Computed values

Calculations on MgCdSe2 (P3m1) with DFT-PBEsol yield a cell parameter a of 4.263 Å, a c-axis length of 6.900 Å, a calculated density of 4.506 g/cc and a mean distance to the closest neighbouring atom of 2.591 Å.
With DFT-PBE, we obtain for β-elemental tantalum (P42/mnm) a cell parameter a of 10.24 Å, a c-axis length of 5.336 Å, a calculated density of 16.10 g/cc, a mean distance to the closest neighbouring atom of 2.734 Å and a minimum pair distance r_min around Ta sites of 2.661 Å. In the lab, it shows a = 10.194, c = 5.313 Å (β) and a density of 16.326 g/cm³ (β).
Calculations on rhombohedral Al2NiCu3Ag2 (R3m) (pressurized to 3 GPa) with DFT-PBE yield a cell parameter a of 4.242 Å, a c-axis length of 20.87 Å, a calculated density of 7.951 g/cc, a mean distance to the closest neighbouring atom of 2.509 Å and a mean first-shell distance at the Al site of 2.681 Å.
Calculations on orthorhombic CuAgCo (Imm2) with DFT-PBEsol yield a cell parameter a of 2.626 Å, a cell length b of 3.583 Å, a c-axis length of 8.235 Å, a calculated density of 9.872 g/cc, a mean distance to the closest neighbouring atom of 2.557 Å and a shortest Ag–neighbor distance in the first coordination shell of 2.626 Å.
Calculations on CsBrF6 (R-3) with DFT-PBEsol yield a cell parameter a of 7.919 Å, a c-axis length of 7.981 Å, a calculated density of 3.756 g/cc and a mean distance to the closest neighbouring atom of 2.040 Å. As measured, it has a = 7.799, c = 7.963 Å (diffraction).
Calculations on In2Ga2SSe3 (P3m1) with r2SCAN+D3(BJ) yield a cell parameter a of 3.839 Å, a c-axis length of 16.39 Å, a calculated density of 5.063 g/cc, a mean distance to the closest neighbouring atom of 2.519 Å, a shortest Ga–neighbor distance in the first coordination shell of 2.409 Å and a longest Ga bond length in the first coordination shell of 2.481 Å.
With DFT-PBE, we obtain for orthorhombic Ru2NbTi (Pmma) ((001) plane strained biaxially by -2%) a cell parameter a of 4.334 Å, a cell length b of 3.018 Å, a c-axis length of 9.162 Å, a calculated density of 9.503 g/cc, a mean distance to the closest neighbouring atom of 2.631 Å and a shortest Ru–neighbor distance in the first coordination shell of 2.616 Å.
With PBE+D3(BJ), we obtain for orthorhombic AlAgOSe (Pmm2) (pressurized to 2 GPa) a cell parameter a of 2.923 Å, a cell length b of 4.634 Å, a c-axis length of 6.070 Å, a calculated density of 4.641 g/cc and a mean distance to the closest neighbouring atom of 2.165 Å.
Calculations on tetragonal ordered TiGaSn0.5Ge0.5 (P4mm) ([110] axis strained uniaxially by -1%) with DFT-PBEsol yield a cell parameter a of 4.016 Å, a c-axis length of 6.500 Å, a calculated density of 6.757 g/cc, a mean distance to the closest neighbouring atom of 2.648 Å, a shortest Ti–neighbor distance in the first coordination shell of 2.727 Å and a longest Ti bond length in the first coordination shell of 2.871 Å.
With DFT-PBEsol, we obtain for rhombohedral dititanium trioxide (R-3c) (pressurized to 15 GPa) a cell parameter a of 4.953 Å, a c-axis length of 13.58 Å, a calculated density of 4.961 g/cc, a mean distance to the closest neighbouring atom of 1.955 Å and a mean bond length between the Ti site and its 6 nearest neighbours of 1.991 Å. Measurements on Ti2O3 (R-3c) at ambient pressure find a = 5.148, c = 13.636 Å (298 K). Measurements on Ti2O3 (trigonal, R-3c) at ambient pressure find a density of 4.6 g/cm³.
With DFT-PBE, we obtain for Ta2S5 (Pmm2) a cell parameter a of 4.701 Å, a cell length b of 8.971 Å, a c-axis length of 7.597 Å, a calculated density of 5.414 g/cc, a mean distance to the closest neighbouring atom of 2.355 Å and a minimum pair distance r_min around Ta sites of 2.257 Å.
Calculations on Pb2TeS (Fmmm) (at 4 GPa) with DFT-PBEsol yield a cell parameter a of 7.494 Å, a cell length b of 10.80 Å, a c-axis length of 10.11 Å, a calculated density of 9.322 g/cc, a mean distance to the closest neighbouring atom of 3.011 Å and a mean first-shell distance at the Pb site of 3.338 Å.
With DFT-PBEsol, we obtain for MnFe2Co4Ni5 (Pmmm) (+1.2% uniaxial strain along [001]) a cell parameter a of 3.480 Å, a cell length b of 3.482 Å, a c-axis length of 10.50 Å, a calculated density of 9.084 g/cc, a mean distance to the closest neighbouring atom of 2.458 Å and a shortest Fe–neighbor distance in the first coordination shell of 2.452 Å.
Calculations on a sheet of Pt2SnSSe5 (uniaxially strained in-plane by -0.5%, normal to a shortest lattice vector) with DFT-PBE yield a cell parameter a of 3.759 Å, a cell length b of 19.32 Å, a mean distance to the closest neighbouring atom of 2.511 Å, an out-of-plane distance between the outermost atoms of 3.043 Å, a shortest S–neighbor distance in the first coordination shell of 2.405 Å and a longest S bond length in the first coordination shell of 2.445 Å.
With DFT-PBE, we obtain for orthorhombic NbVTl6O8 (Amm2) ((001) plane strained biaxially by -1.6%) a cell parameter a of 10.95 Å, a cell length b of 8.309 Å, a c-axis length of 7.603 Å, a calculated density of 7.194 g/cc, a mean distance to the closest neighbouring atom of 2.087 Å and a shortest Tl–neighbor distance in the first coordination shell of 2.489 Å.
With DFT-PBE, we obtain for trigonal ordered Mg0.25Zn0.75S0.5Se0.5 (P3m1) a cell parameter a of 3.989 Å, a c-axis length of 13.12 Å, a calculated density of 4.066 g/cc, a mean distance to the closest neighbouring atom of 2.427 Å, a shortest Se–neighbor distance in the first coordination shell of 2.461 Å and a longest Se bond length in the first coordination shell of 2.517 Å.